crystal; symmetry; case; theory; volume [Å³/atom]; measured
TiZrB4; P6/mmm; -; DFT-LDA; 9.0; -
Ti2ZrVGe2; P-4m2; -1.5% biaxial strain in the (001) plane; HSEsol; 15.9; -
La4PAsSb2; P2/m; -; HSE06 hybrid DFT; 31.6; -
SrMoSe4; I4_1/a; -; r2SCAN meta-GGA; 30.0; -
Co2Fe; C2/c; -; PET-OMat-S (machine-learned potential); 11.1; -
GaGeSb; P-3m1; -; r²SCAN+SOC; 27.0; -
HfTaPdSb3; I2_12_12_1; -; vdW-DF2; 23.6; -
K2InF5; P4/mmm; -; r²SCAN+D3(BJ)-ATM; 19.0; -
TaNi3; Pm-3m; -; SevenNet-l3i5 (machine-learned potential); 12.4; TaNi3 (Pmmn): volume 12.34 Å³/atom (diffraction)
LuSc3In2N6; P3m1; -; PET-OMat-S (machine-learned potential); 12.3; -
Ga4InN5; Immm; -; SevenNet-0 (machine-learned potential); 10.6; -
NaCaIrH6; F-43m; -; N12; 10.0; -
Ti3AgN; P6_3/mmc; -; DFT (PBEsol); 13.9; -
YPdAl5; P4/mmm; -; DFT (PBEsol); 18.0; -
CsNaMoCl6; P312; +2.4% biaxial strain in the (0001) plane; r2SCAN meta-GGA; 34.9; -
Hg2Mg2S3Se; Pmm2; -; HISS+SOC; 24.6; -
Cd2In2O5; R3m; -; MACE-MPA-0 (machine-learned potential); 15.3; -
ZrAl; Pnma; -; rMS-RPBEl; 19.6; -
Zr6SeS3; Amm2; -; r²SCAN+rVV10; 19.8; -
GaVO4; Cmcm; -; PBEsol+U; 11.6; -
CuGeP2; I-42d; +2% biaxial strain in the (001) plane; HSE12; 19.0; -
ZnGePAs; Cc; -; r2SCAN meta-GGA; 21.2; -
VSn3O8; Immm; -; MACE-MPA-0 (machine-learned potential); 12.0; -
TiNbVW; F-43m; -; MACE-MPA-0 (machine-learned potential); 16.0; -
Li2TlI3; P-4m2; -; SCAN; 34.5; -
In6N2PAs3; P3m1; -; r2SCAN meta-GGA; 23.4; -
HfTiMnNi; P4mm; -; vdW-DF-cx; 14.1; -
Na4SeS; P4/mmm; 1 + 1 superlattice; PET-MAD-S 1.6+D3(BJ) (machine-learned potential); 23.7; -
Co4Ni; Immm; -; DFT (PBEsol); 10.4; -
Cs4PdPtH4; Cmmm; -; r²SCAN+SOC; 26.6; -
CdPbO3; R-3; -; optB88-vdW; 14.5; -
CsTlCu2Br3Cl; P1; -; DFT (PBEsol); 32.7; -